Compound, Space group, System, Method, Computed smallest valence-to-conduction band gap at the same k-point [eV], experiment
Al2AsBi, R3m, "(11-20) surface, 8.4 Å thick film", LDA, 1.079, -
In2GaAl2P5, R3m, "(11-20) surface, 8.0 Å thick film", HSE06+D3(BJ), 2.396, -
HfZrS3Se, Pm, "isolated sheet, 1 ML", PBE0@PBE, 2.440, -
rock salt NaBr, -, "(110) surface, 4.2 Å thick film", HSE06@PBE, 4.999, "bulk NaBr (rock-salt, Fm-3m): band gap = 7.5 eV (approximate)"
ZnSiP2, P3m1, "(11-20) surface, 7.6 Å thick film", PBE, 1.026, "bulk ZnSiP2 (chalcopyrite, I-42d): smallest direct gap = 2.96 eV (298 K, at Gamma)"
GaN, -, -, HSE06@PBE, 2.918, "band gap = 3.39 eV (2H, direct)"
HfSiC2, R3m, -, PBEsol, 1.195, -
InGa2SbAs2, P3m1, "(11-20) surface, 8.6 Å thick film", HSE06, 1.520, -
WSSe, P-3m1, "isolated sheet, 1 ML", HSE06@PBE, 2.345, "WSSe (alloy, P63/mmc): optical gap = 1.77 eV (1 layer, micro-photoluminescence peak)"
CaHBr, P4/nmm, "sheet, 2 layers", HSE06@PBE, 5.529, -
ZnSnO3, C2/m, -, WC, 1.604, "ZnSnO3 (R-3): band gap = 3.7 eV (powder, optical absorption)"
SrTaNO2, Pmc21, "(010) surface, 11.5 Å film", r2SCAN, 2.257, bulk SrTaNO2 (I4/mcm): band gap = 2.1 eV
YSc2InN4, I-4m2, "(100) surface, 11.6 Å thick film", HSEsol, 1.933, -
NaGaSe2, I4/mcm, "(101) surface, 9.9 Å thick film", optB88-vdW, 2.053, -
AlSb, -, -, LAK, 2.322, "smallest direct gap = 2.22 eV (single crystal, 300 K, p-type, electroreflectance)"
Pb4SnSe5, R-3m, "(010) surface, 8.6 Å film", HSE06, 1.357, -